First-principles data

formula	symmetry	case	method	remark	calculated minimum direct band gap [eV]	experimental value
HfWO5	Pm	+3% biaxial strain in the (100) plane	PBE	doubtful: the gap is so narrow that the bands may be crossed or inverted	0.200	-
BaSrTi₂O₆ (BST 50/50)	No. 44	+1.2% uniaxial strain along [100]	PBE	-	2.094	BaSrTi2O6 (alloy, Pm-3m): smallest direct gap 3.96 eV (film, optical transmittance)